First-principles data

r2SCAN+rVV10 run on CoNi7 [#65] finished: V/N = 10.5 Å^3/atom
MACE-MPA-0 (machine-learned potential) run on VSe [#194], (0001) biaxial strain, ε = -1.6% (remark: not the ground state) finished: V/N = 17.7 Å^3/atom; vs lab value: unstrained VSe (P63/mmc): volume 16.59 Å³/atom (diffraction)
DFT-PBEsol run on KICl2 [#194] finished: V/N = 41.2 Å^3/atom; vs lab value: KICl2 (P21/c): volume 33.47 Å³/atom (diffraction)
rVV10 run on Al2Te5 [#36], (001) biaxial strain, ε = +2% finished: V/N = 34.5 Å^3/atom
rVV10 run on AuPS2 [Cm], +1.6% uniaxial strain along [001] finished: V/N = 22.7 Å^3/atom
DFT-PBEsol run on Ba3SrAg4S6 [#8] finished: V/N = 24.0 Å^3/atom
rev-vdW-DF2 run on Sr2Ru2NiIrAs4 [#21], (010) biaxial strain, ε = -1.2% finished: V/N = 19.7 Å^3/atom
DFT (r2SCAN) run on WRuIr2 [#40] finished: V/N = 14.3 Å^3/atom
DFT (r2SCAN) run on KYSe2 [#166] finished: V/N = 29.1 Å^3/atom
PET-MAD-S 1.6 (machine-learned potential) run on Al5P2As3 [#119], pressurized to 1.5 GPa finished: V/N = 21.5 Å^3/atom
rVV10 run on MnGa2O4 [P-3m1] (remark: not the ground state) finished: V/N = 12.0 Å^3/atom
DFT-PBEsol run on Ge3Pb5 [#215] finished: V/N = 33.8 Å^3/atom
hybrid DFT (HSE06) run on Ag5InF8 [#82] finished: V/N = 13.8 Å^3/atom
PET-OMAD-S+D3(BJ) (machine-learned potential) run on Rb2TeS2 [#36] finished: V/N = 28.3 Å^3/atom
DFT (r2SCAN) run on ZnNbF6 [#149] finished: V/N = 12.8 Å^3/atom
DFT-PBEsol run on AuTe2S [#8] finished: V/N = 24.9 Å^3/atom